Compound; Symmetry; Case; Theory; Result; experimental value
AsPS4; Cc, #9; -; DFT (r2SCAN); magnetic moment 0.0 μB/atom; -
AgBi2Br3O2; Imm2, #44; -; r²SCANh; "calculated least direct gap 1.06 eV; density 7.25 g/cm³"; -
AsCsMn2Po; I4mm, #107; -; r²SCAN+rVV10; "density 5.91 g/cm³; energy above competing phases -5 meV/atom; cohesive energy 3.32 eV/atom"; -
KTiIO6; P312; -; DFT (PBE); magnetic moment 0.0 μB/atom; -
triniobium octaiodide; P3m1, #156; -; r²SCAN+D4; volume 34 Å³/atom; Nb3I8 (R-3m): volume = 31.62 Å³/atom (diffraction)
LiO4SiY; I-4, #82; -; DFT (r2SCAN); formation energy -3.2 eV/atom; -
Se5SnY2; Amm2, #38; -; r²SCAN+rVV10; magnetic moment 0.0 μB/atom; -
HgPbRh; P4/mbm, #127; -; r²SCAN+rVV10; bulk modulus 99 GPa; -
BaCo2O4; Imm2; -; r²SCAN+U; magnetic moment 0.0 μB/atom; -
AsCuFeO5; Pnma, #62; -; DFT (r2SCAN); formation energy -1.3 eV/atom; -
LiLuSi; P-62m, #189; -; DFT (r2SCAN); "shear modulus 57 GPa; Young's modulus 134 GPa"; -
MgSe2; Pnnm; -; G0W0 from HSE06; "least direct gap by G0W0 from HSE06 2.92 eV; excess of the least direct gap over the band gap by G0W0 from HSE06 0.14 eV"; -
I2InK; R-3m, #166; -; r²SCAN+rVV10; formation energy -1.1 eV/atom; -
Cr2Se6V3; C2/m, #12; -; DFT (r2SCAN); "largest atomic moment 2.89 μB; magnetisation 0.00 T"; -
CsFe(SO4)2; P-3; -; r²SCANh; "largest atomic moment 4.08 μB; magnetisation 0.00 T; lead of parallel spins over the best other order -5 meV per magnetic atom"; -
AsCdClO2; P2_1, #4; -; HSE06+D3; calculated band gap 3.8 eV; -
K8Pb; R-3, #148; -; isotropic Eliashberg theory in PBEsol; superconducting temperature by isotropic Eliashberg theory 0.0 K; -
Al9Mn8Si7; P4mm, #99; double counting: fixed, kelvin: 300; PBEsol+DMFT at 300 K with a fixed double counting, paramagnetic; "paramagnet's gap by DMFT 0.0 eV; mass enhancement by DMFT 1.4; electronic heat capacity coefficient γ by DMFT, per formula unit 45.8 mJ/(mol K²); paramagnet's largest lasting local moment along one axis by DMFT 0.2 μB; largest instantaneous local moment along one axis by DMFT 1.79 μB"; -
perovskite-type rubidium tantalate; -; -; DFT (PBE); magnetic moment 0.0 μB/atom; -
Fe4O9Rb5; C2, #5; -; r²SCAN+U; formation energy -1.7 eV/atom; -
CrFe2O6V; R3, #146; -; DFT (r2SCAN); "largest atomic moment 3.75 μB; lead of parallel spins over the best other order -210 meV per magnetic atom"; -
strontium ferrate(IV); R-3m, #166; -; r²SCAN+U; density 5.29 g/cm³; SrFeO3 (perovskite, Pm-3m): density = 5.488 g/cm³ (from unit-cell volume)
Fe2NaS4V; Cm, #8; -; r²SCAN+rVV10; "largest atomic moment 2.84 μB; magnetisation 0.00 T; lead of parallel spins over the best other order -60.8 meV per magnetic atom"; -
KTiF5; Ima2; -; DFT (r2SCAN); volume 15 Å³/atom; -